First-principles data

According to DFT (PBEsol), CoSi₂ (Cmce, no. 64) has a total EPC strength λ of 0.159 and an electron mean free path at 300 K of 19.95 nm.
According to DFT (PBEsol), Zn₅S₃Te₂ (C2, no. 5) (-1.5% uniaxial strain along [010]) has an average volume per atom of 22.2 Å³ per atom.
According to SevenNet-l3i5 (machine-learned potential), LiIrTe2 (P-3m1) has a C44 of 28.08 GPa, a Poisson's ratio (Voigt–Reuss–Hill average) of 0.270, a vL (polycrystal) of 2.796 km/s, an isotropic aggregate VS of 1.571 km/s and an elastic Debye temperature θD of 186.3 K.
According to r2SCAN meta-GGA, Al₃PSb₂ (P3m1, no. 156) (+1.6% uniaxial strain along [0001]) has a strain energy per atom of 2.466 meV atom⁻¹ and a σ (uniaxial, tension positive) of 1.870 GPa.
At the RPA@r2SCAN level, TiTa₄ (R-3m, no. 166) shows a formation enthalpy of 0.04 eV per atom.
At the DFT (PBEsol) level, Ti₃AuN (P6₃/mmc, no. 194) shows a room-temperature resistivity of 54.7 micro-ohm cm.
According to HSE06 hybrid DFT, Ca₂Zn₃Se₅ (R3m, no. 160) has a theoretical lowest direct band-gap energy E_dir of 2.388 eV.
At the DFT (PBEsol) level, Ca₂MgTeS₂ (C2/c, no. 15) shows an isotropic aggregate VS of 3.150 km/s and an elastic Debye temperature θD of 361.8 K.
At the DFT (PBEsol) level, KBaSeI (P4/mmm, no. 123) shows a direction-averaged n(0) of 2.076 and a signed birefringence (nε − nω) of -0.110.
At the r2SCAN+D3(BJ)-ATM level, Zr₂SSe₂Te (Cm, no. 8) (-1.5% uniaxial strain along [010]) shows an average volume per atom of 26.7 Å³ per atom.
According to SevenNet-0 (machine-learned potential), Ti₄NiAg (Cmmm, no. 65) has a formation enthalpy of -0.15 eV per atom.
At the r2SCAN meta-GGA level, SnGe₄Se₄Te (R3m, no. 160) (+1.5% biaxial strain in the (0001) plane, other dimensions held) shows a lowest zone-center optical phonon frequency (negative if imaginary) of 30.45 cm-1.
At the PET-OMat-S (machine-learned potential) level, BeAl2SiN4 (I-42m) shows a lowest zone-center optical phonon frequency (negative if imaginary) of 368.2 cm-1.
At the r2SCAN+rVV10 level, MnSeF (P3m1, no. 156) (+1.5% shear strain between [11-20] and [1-100]) shows a theoretical VBM–CBM gap of 0.00 eV.
According to SevenNet-0 (machine-learned potential), chalcopyrite MgSiP₂ (I-42d, no. 122) (+1% uniaxial strain along [110]) has a strain energy per atom of 0.447 meV atom⁻¹ and a σ (uniaxial, tension positive) of 0.675 GPa.
Experimentally, unstrained ZnGeAs2 (I-42d) has a highest zone-centre phonon of 276 cm⁻¹ (room-temperature micro-Raman). At the PET-OMat-S (machine-learned potential) level, chalcopyrite ZnGeAs₂ (+3.6% biaxial strain in the (110) plane) (remark: without LO-TO splitting) shows a highest Γ-point phonon frequency of 248 cm-1.
At the r2SCAN+D3(BJ) level, YLuTa₂O₈ (C2, no. 5) shows a theoretical VBM–CBM gap of 4.64 eV.
At the B1WC level, Sn2TeS3 (R-3m) shows an average volume per atom of 25.3 Å³ per atom.
As measured, unstrained Cu3AsS4 (Pmn21) has a smallest direct gap of 1.44 eV (optical and photocurrent spectra). According to HSE06 hybrid DFT, Cu₃AsS₄ (P-43m, no. 215) (+2.4% biaxial strain in the (001) plane) (remark: doubtful) has a theoretical lowest direct band-gap energy E_dir of 0.796 eV.
At the HISS level, Ta₂TiWC₂ (P3m1, no. 156) shows a theoretical VBM–CBM gap of 0.00 eV.
According to DD-r2SCANH+SOC, 3C-GeC has a theoretical VBM–CBM gap of 2.60 eV.
At the rVV10 level, Sc₂Br₄ICl (Cm, no. 8) shows a harmonic mean of the directional hole effective masses of 1.030 mₑ, a Voigt–Reuss–Hill shear modulus of 8.62 GPa, a Hill-averaged Young's modulus of 22.17 GPa, an ω_max(Γ) of the simulation cell of 295.3 cm-1, a ScBr₂I–ScBr₂Cl mixing energy (C2/m endmembers as reference) of 2.673 meV atom⁻¹ and a Poisson's ratio (Voigt–Reuss–Hill average) of 0.286.
According to DFT (PBEsol), LiZnPSe₄ (I-4, no. 82) has a bulk modulus K of 26 GPa.
In experiments on TiO2 (TiO2(B)), the band gap is 3.0 eV (n-type). According to B3PW91, baddeleyite TiO₂ (+1.5% biaxial strain in the (001) plane) has a theoretical VBM–CBM gap of 4.02 eV.